BaTi5O11 (space group P21/c)
functional: GGA-PBEsol
electronic dielectric constant: 5.97

rock-salt ZrN (space group Fm-3m)
functional: r²SCAN
heat of formation: -1.94 eV/atom
expt.: formation enthalpy -365.3 kJ/mol (fcc metal lattice, 298 K)

2-manganese tetraphosphide
functional: optB86b-vdW
μ_spin(Mn): 0.00 Bohr magnetons

schreibersite (triiron phosphide)
functional: vdW-DF-cx
heat of formation: -0.40 eV/atom
expt.: formation enthalpy -39 kcal/mol (298 K)

CoSb2O6 (cobalt(II) antimonate) (space group P42/mnm, #136)
functional: HSEsol
μ_spin(Co): 2.61 Bohr magnetons
expt.: ordered moment 3.3 μB (powder, for Co, neutron diffraction)

double perovskite barium nickel tungstate
functional: rVV10
calculated minimum direct energy gap: 1.74 eV
expt.: band gap 3.2 eV (powder, UV-visible diffuse reflectance)

Sb5O7I (space group P21/c)
functional: GGA-PBEsol
remark: it relaxed far from the starting structure
unit cell dimension a: 6.727 angstrom
cell parameter along the b axis: 12.603 angstrom
unit cell dimension c: 13.386 angstrom
∠(a, c): 121.30 deg

PbFeO(BO3) (space group Pnma)
functional: DFT-LDA
c33: 213 GPa
c44: 101 GPa
c66: 64.9 GPa

Co3Al2Si3O12 (space group Ia-3d, #230)
functional: MS2
volume per atom: 9.3 Å^3/atom
expt.: volume 9.41 Å³/atom (diffraction)

beta-plumbic oxide
functional: HSE
calculated bandgap energy: 0.36 eV
expt.: optical gap 1.7 eV (β)

rutile CrO2 (space group P42/mnm)
functional: SCAN
volume per atom: 9.4 Å^3/atom
expt.: volume 9.50 Å³/atom (diffraction)

greenockite (cadmium monosulfide)
functional: GGA-PBEsol
electronic dielectric constant: 6.26
expt.: electronic permittivity 5.4 (wurtzite)